According to MACE-MPA-0 (machine-learned potential), CdSc3N (Pm-3m) has a formation energy of -1.01 eV/atom.

According to DFT-r2SCAN, magnesium metasilicate (#155) has a volume of 8.6 Å³/atom. In experiments on MgSiO3 (Pbca), the volume is 10.43 Å³/atom (diffraction).

According to SOGGA, CaGa2S3Se (P1) has an electron effective mass of 0.32 m_e.

According to DFT-r2SCAN, MgSc2B6 (P6/mmm) has a resistivity at 300 K of 13.8 μΩ cm.

At the DFT-PBEsol level, KRb2BP2 (#139) shows a volume of 34.6 Å³/atom.

According to DFT-HSE06, 2H delafossite copper(I) aluminate (-1.2% equibiaxial strain in (11-20)) has a theoretical band gap of 3.68 eV.

At the HISS level, Rh4As4Te3S (#8) (remark: doubtful) shows a theoretical band gap of 0.27 eV.

At the MS-B86bl level, Ag3Co4Si4 (#217) shows a density of states within about 0.4 eV of the Fermi level of 0.508 states/eV per atom.

According to DFT-r2SCAN, Ti3PdAg2 (#123) has a magnetic moment of 0.51 μB/atom.

At the DFT-r2SCAN level, La2Al2S (#12) shows a volume of 25.8 Å³/atom.

According to DFT-r2SCAN, MgSnP2O8 (#12) (-1.5% equibiaxial strain in (100)) has an energy relative to the unstrained cell of 3.782 meV/atom and a mean in-plane stress, positive in tension of -3.651 GPa.

According to r2SCAN0, Cs2RbTlCl4 (#139) (uniaxial [001] strain of -2%) has a theoretical band gap of 5.92 eV.